DFT results

| Crystal | Space group | Case | Functional | Result | expt. |
|---|---|---|---|---|---|
| tetragonal Cd2OSe | I-42d | (101) slab | DFT (r2SCAN) | surface energy 0.6 J/m2 | - |
| trigonal Ag2MnTeO6 | P-31c | - | DFT (r2SCAN) | formation energy -1.1 eV/atom | - |
| trigonal ZnSnN2 (zinc tin nitride) | P3m1 | - | DFT (r2SCAN) | lattice thermal conductivity in its best direction at 300 K by the Boltzmann equation in r2SCAN 8.15 W/(m K); rise in the lattice thermal conductivity in r2SCAN at 300 K with one isotope of each element 1.5 % | - |
| orthorhombic NiPd4O5 | Ama2 | - | r2SCAN+U | density 7.70 g/cm³ | - |
| rhombohedral TlYTe2 | R-3m | - | DFT (r2SCAN) | density 6.51 g/cm³; energy above competing phases -58 meV/atom; cohesive energy 3.95 eV/atom | density = 6.49 g/cm³ (α-NaFeO2 type, X-ray density) |
| hexagonal TbNi2Al3 | P6/mmm | - | DFT (r2SCAN) | phonon-limited resistivity at 300 K along the best direction 13.19 μΩ cm; ratio of the highest to the lowest resistivity by direction 1.94; phonon-limited resistivity at 77 K by Ziman's formula in r2SCAN 2.98 μΩ cm; rise of the phonon-limited resistivity with temperature at 300 K in r2SCAN 0.368 % per K; Drude lifetime of the electrons at 300 K in r2SCAN 11.5 fs; plasma energy in r2SCAN 4.68 eV | - |
| monoclinic NiGa12O19 | C2/m | - | DFT (r2SCAN) | density 5.98 g/cm³; energy above competing phases 38 meV/atom; cohesive energy 4.90 eV/atom | - |
| Ta2Zn3Al14Ge | R-3m | wavelength: 633, thickness: 10 | DFT (PBEsol) | yellowness b* 2; chroma C* 2; share of sunlight that a flat surface absorbs 16 %; transmittance of daylight through a film 10 nm thick 12 %; width of the hyperbolic range of photon energy 0.00 eV; contrast of the reflectance between polarisations at 633 nm 3 points | - |
| trigonal Cd3Te2S | P31m | (11-20) slab | DFT (r2SCAN) | surface energy 0.3 J/m2 | - |
| orthorhombic ZnIn4ON4 | Cmc21 | - | Meep, on r2SCAN+rVV10 with the gap of HSE06 | wire-grid extinction ratio at 193 nm 45.2 dB; wire-grid transmittance at 193 nm 28 % | - |
| tetragonal K15NaNi8O16 | P4/mmm | - | r2SCAN+U | largest atomic moment 1.37 μB; magnetisation 0.00 T; lead of parallel spins over the best other order -7 meV per magnetic atom | - |
| orthorhombic HgCdAs2P2 | C222 | - | Meep, on r2SCAN+rVV10 with the gap of HSE06 | wire-grid extinction ratio at 365 nm 49.9 dB; wire-grid transmittance at 365 nm 60 % | - |
| tetragonal AlTaO4 (aluminum orthotantalate) | I41md | temperature: 300 | Boltzmann equation in the hybrid HSE06 | mean lattice thermal conductivity at 300 K by the Boltzmann equation in HSE06 10.53 W/(m K); lattice thermal conductivity in its worst direction at 300 K by the Boltzmann equation in HSE06 10.31 W/(m K); ratio of the best direction's lattice thermal conductivity to the worst's at 300 K by the Boltzmann equation in HSE06 1.03; mean width of the phonons, as a share of their frequency, at 300 K by the Boltzmann equation in HSE06 1.91 %; share of the lattice thermal conductivity that is tunnelling between modes at 300 K by the Boltzmann equation in HSE06 4.67 % | AlTaO4 (C2/m): thermal conductivity = 3.9 W/(m K) (polycrystal, 94.5% dense, 298 K, laser flash with DSC heat capacity) |
| Ba2MgSb2O8 | C2/m | - | DFT (r2SCAN) | shear modulus 35 GPa; Young's modulus 95 GPa | - |
| tetragonal Ag2ZnSiTe4 | I-42m | (102) slab | DFT (r2SCAN) | surface energy 0.3 J/m2 | - |
| monoclinic K7GeO4(PO4) | P21 | - | hybrid DFT (HSE06) | computed band gap 4.7 eV | - |